Q: What does MEAM (force field) give for the Ni5Al3(100) surface (space group Pbam, no. 55) (thickness t = 12.4 Å)?
A: The E_surf is 1.94 J/m².

Q: What does HSE12s give for Zr3Ag3S8 (space group R-3m, no. 166)?
A: The density of states within about 0.4 eV of the Fermi energy is 0.253 states/eV per atom.

Q: What does HSE give for Cl incorporated on the Se sublattice (Cl_Se) (site 2 of 2) in ordered HgS0.75Se0.25 (space group P3m1, no. 156) (sublattice concentration 1/6)?
A: The theoretical HOMO-LUMO energy gap ΔEHL is 0.000 eV.

Task: estimate the GGA-PBEsol result for Sn substituting for Al in Ag7Al (space group Fm-3m) (1 in 4).
Answer: density of states within about 0.4 eV of the Fermi energy 0.252 states/eV per atom

Task: estimate the r²SCAN result for the YNi2B2C(100) surface (space group I4/mmm, no. 139) (thickness t = 7.0 Å).
Answer: E_vac − EF 4.07 eV

Q: What does HSE give for scheelite-type YVO4 (space group I41/a)?
A: The volume per atom is 11.8 Å3/atom.
Experimentally, YVO4 (I41/amd) has a volume of 13.28 Å³/atom (diffraction).

Task: estimate the r²SCAN result for Bi incorporated on the Ti sublattice (Bi_Ti) (site 2 of 3) in Ti10Ga6N (space group P-31m, no. 162) (sublattice concentration 1/20).
Answer: ΔE_sub 2.18 eV

Q: What does r²SCAN+SOC give for L12 AuCu3 (space group Pm-3m) (remark: doubtful: it includes the strain energy of another functional's geometry)?
A: The E_f is -0.06 eV/atom.
In experiments on AuCu3 (Pm-3m), the formation enthalpy is -29 kJ/mol (320 K).